First-principles data

Formula  Space group  System  Method  Remark  Result  lab value
zinc-blende GaAs  F-43m  at 6 GPa  DFT (PBEsol)  -  conduction-band effective mass 0.05 m_e  GaAs (zincblende, F-43m) at ambient pressure: electron mass 0.065 m_e (300 K)
γ-CuBr  F$\bar{4}$3m  -  DFT (PBEsol)  -  V/N 21.8 Å^3/atom  volume 23.03 Å³/atom (diffraction)
KTaO$_{3}$  Pm$\bar{3}$m  at 5 GPa  DFT-LDA  doubtful  m$_{h}$* (harmonic average over directions) 1.377 m_e  -
Janus SnSSe  P3m1  +1% biaxial strain in the (0001) plane  PBE+D3(BJ)  -  K$_{0}$ 34 GPa  -
TiMoGe  P3m1  -  DFT (PBE)  -  electronic density of states near the Fermi level (within about 0.2 eV) 0.719 states/eV per atom; Fermi-surface average of v$_{F}$ 2.481 10⁵ m/s  -
TiHfCN  P4/mmm  -  MACE-MPA-0 (machine-learned potential)  -  lowest optical-branch frequency at the BZ center (negative for an imaginary mode) 184.1 cm^-1  -
YScP$_{2}$O$_{8}$  I$\bar{4}$m2  -  DFT-LDA  -  ΔH$_{f}$ -3.28 eV per atom  -
ceria (CeO$_{2}$)  Fm$\bar{3}$m  -2% uniaxial strain along [111]  DFT (PBEsol)  without LO-TO splitting  highest-frequency Γ mode without LO–TO splitting 439 cm^-1  unstrained CeO2 (cubic fluorite, Fm-3m): highest zone-centre phonon 464 cm⁻¹ (ceramic, 300 K, Raman scattering)